Calculated properties

InGa3AsN3 (Pm) by HSE06 => volume per atom 14.8 Å^3/atom
CsNCO (R3m) by SevenNet-0 (machine-learned potential) => volume per atom 27.1 Å^3/atom
Mg2Ge2P3Bi (C2) by r²SCAN+SOC => volume per atom 24.5 Å^3/atom
In2Al2N3Sb (C2) by r2SCAN => ρ_calc 5.714 g/cm³, mean nearest-neighbour distance 2.072 Å, lattice parameter a 10.52 Å, lattice parameter b 5.203 Å, c-axis length 5.276 Å, angle β between the conventional lattice vectors a and c 115.7 degrees
Sc2SeS (P63/mmc) by PET-OMat-S (machine-learned potential) => θ_D from elastic constants 427.7 K
Sn3Si5GeC3 (Cm), -3% biaxial strain in the (001) plane by r2SCAN => first-shell C bond distance (max.) 2.200 Å, ε_⊥ (normal to the (001) plane) 1.090 %
TiNbZn4 (F-43m) by PBEsol => volume per atom 14.4 Å^3/atom
Ba2RuRhSn2 (P-4m2) by HSE06 => volume per atom 29.0 Å^3/atom
In3Ga4Sb7 (R3m) by HSE06 => theoretical smallest valence-to-conduction band gap at the same k-point 0.178 eV
IrAl7 (Pmmm) by PBEsol => softest optical mode frequency at q = 0 (negative if unstable) 85.42 cm^-1
GeSi4C4Sn (P3m1) by r2SCAN => volume per atom 13.2 Å^3/atom
r-BN (R3m) by rev-vdW-DF2 => volume per atom 8.8 Å^3/atom; vs experiment: BN (F-43m): volume 5.91 Å³/atom (diffraction)